Calculated properties

We ran HSE06@PBE on double perovskite Ba2CaWO6 in Fm-3m (-1.6% biaxial strain in the (001) plane) and found that its computed band gap is 4.58 eV. As measured, unstrained Ba2CaWO6 (I4/m) has a band gap of 3.6 eV (powder, diffuse reflectance).